Simulation summary

Task: estimate the PBEsol result for VF2 [P42/mnm].
Answer: atomic volume 12 Å^3/atom
Experiment gives VF2 (P42/mnm) a volume of 12.44 Å³/atom (diffraction).